DFT results

orthorhombic NbPtCo₂ in Amm2 by PET-OMat-S (machine-learned potential) (remark: without LO-TO splitting) -> highest Γ-point phonon frequency 246 cm⁻¹
trigonal La₆Co₂Ni in P-31m by DFT (PBEsol) (remark: without LO-TO splitting) -> highest Γ-point phonon frequency 160 cm⁻¹
monoclinic C₄H₉Cl₂F₃O₃PTeSb in P2₁/c by SevenNet-l3i5+D3(BJ) (machine-learned potential) (remark: without LO-TO splitting) -> highest Γ-point phonon frequency 3076 cm⁻¹
monoclinic C₈H₆N₂S₆ in P2₁/c, at a pressure of 1 GPa by PET-OMat-S+D3(BJ) (machine-learned potential) (remark: without LO-TO splitting) -> highest Γ-point phonon frequency 3104 cm⁻¹
orthorhombic SnHg₃Se₂Te₂ in Cmm2 by PET-MAD-S 1.6+D3(BJ) (machine-learned potential) (remark: without LO-TO splitting) -> highest Γ-point phonon frequency 169 cm⁻¹
Pt2TiTeSe5 in Cm by DFT (PBEsol) (remark: without LO-TO splitting) -> highest Γ-point phonon frequency 325 cm⁻¹
tetragonal Li₂CN₂ in I4/mmm, +1% equibiaxial strain in (001) by DFT (LDA) (remark: without LO-TO splitting) -> highest Γ-point phonon frequency 2089 cm⁻¹; vs experiment: unstrained Li2CN2 (I4/mmm): highest zone-centre phonon = 2035 cm⁻¹ (powder, diffuse-reflectance FTIR)
CaYCo2Si in Imm2 by MACE-MPA-0 (machine-learned potential) (remark: doubtful: it relaxed to a cell whose proportions differ from the given one's by over 8%; without LO-TO splitting) -> highest Γ-point phonon frequency 292 cm⁻¹
triclinic KSeO₄ in P-1 by DFT (PBEsol) (remark: without LO-TO splitting) -> highest Γ-point phonon frequency 925 cm⁻¹
orthorhombic Au₆CdBi in Pmm2 by DFT (PBEsol) (remark: without LO-TO splitting) -> highest Γ-point phonon frequency 145 cm⁻¹
orthorhombic HfTi₃Mo₂Ge₄ in Amm2 by PET-OMat-S (machine-learned potential) (remark: without LO-TO splitting) -> highest Γ-point phonon frequency 312 cm⁻¹
monoclinic C₁₂H₂₄MnN₆O₂S₄ in P2₁/c, at a pressure of 4 GPa by r2SCAN+D3(BJ) (remark: without LO-TO splitting) -> highest Γ-point phonon frequency 3488 cm⁻¹
monoclinic Hf₂FeSi₂ in C2/m by PET-OMat-S (machine-learned potential) (remark: without LO-TO splitting) -> highest Γ-point phonon frequency 451 cm⁻¹
tetragonal MgAg₂SnSe₄ in I-42m by PET-OMat-S (machine-learned potential) (remark: without LO-TO splitting) -> highest Γ-point phonon frequency 263 cm⁻¹
orthorhombic In₈P₇As in Fmm2 by GFN1-xTB (tight binding) (remark: without LO-TO splitting) -> highest Γ-point phonon frequency 345 cm⁻¹
tetragonal ScTaCo in P4/nbm by DFT (PBEsol) (remark: without LO-TO splitting) -> highest Γ-point phonon frequency 274 cm⁻¹
MgCd2ZnS4 in P-42m by GAM (remark: without LO-TO splitting) -> highest Γ-point phonon frequency 307 cm⁻¹
trigonal AlGeS₃ in P-31m by PET-OMAD-S+D3(BJ) (machine-learned potential) (remark: without LO-TO splitting) -> highest Γ-point phonon frequency 413 cm⁻¹
tetragonal NiCo₃ in P4/nmm by EAM (force field) (remark: without LO-TO splitting) -> highest Γ-point phonon frequency 317 cm⁻¹
trigonal InSiO₃ in P-31m by DFT (PBEsol) (remark: without LO-TO splitting) -> highest Γ-point phonon frequency 849 cm⁻¹
zincblende CdS in F-43m by DFT (PBEsol) (remark: without LO-TO splitting) -> highest Γ-point phonon frequency 235 cm⁻¹; vs experiment: CdS (F-43m): highest zone-centre phonon = 246 cm⁻¹ (film, 4.1 nm, 100 K, in situ resonant Raman)
rhombohedral PtHgF₆ in R-3 by SevenNet-l3i5+D3(BJ) (machine-learned potential) (remark: without LO-TO splitting) -> highest Γ-point phonon frequency 579 cm⁻¹
tetragonal Nb₂VAu₂ in I4/mmm by PET-MAD-S 1.6 (machine-learned potential) (remark: without LO-TO splitting) -> highest Γ-point phonon frequency 259 cm⁻¹
tetragonal As₂O₂Te in I4/mmm by DFT (r2SCAN) (remark: without LO-TO splitting) -> highest Γ-point phonon frequency 381 cm⁻¹
hexagonal Hf₆Bi₂As in P-62m by PET-OMat-S (machine-learned potential) (remark: without LO-TO splitting) -> highest Γ-point phonon frequency 260 cm⁻¹
monoclinic Hf₂PdSi₂ in C2/m by MACE-MPA-0 (machine-learned potential) (remark: without LO-TO splitting) -> highest Γ-point phonon frequency 422 cm⁻¹
hexagonal Ta₆FeBi₂ in P-62m by MACE-MPA-0 (machine-learned potential) (remark: without LO-TO splitting) -> highest Γ-point phonon frequency 171 cm⁻¹
tetragonal Cd₂SeTe in P-4m2, uniaxial [100] strain of +1% by DFT (PBEsol) (remark: without LO-TO splitting) -> highest Γ-point phonon frequency 169 cm⁻¹
RuCuO3 in R-3 by PET-OMat-S (machine-learned potential) (remark: without LO-TO splitting) -> highest Γ-point phonon frequency 542 cm⁻¹
orthorhombic SbPOCl₈ in Pnma, at a pressure of 1.5 GPa by r2SCAN+D3(BJ) (remark: without LO-TO splitting) -> highest Γ-point phonon frequency 1149 cm⁻¹
tetragonal RuPt in P4/mmm by DFT (r2SCAN) (remark: without LO-TO splitting) -> highest Γ-point phonon frequency 203 cm⁻¹
InScBi in P4/nmm by MACE-MPA-0 (machine-learned potential) (remark: without LO-TO splitting) -> highest Γ-point phonon frequency 172 cm⁻¹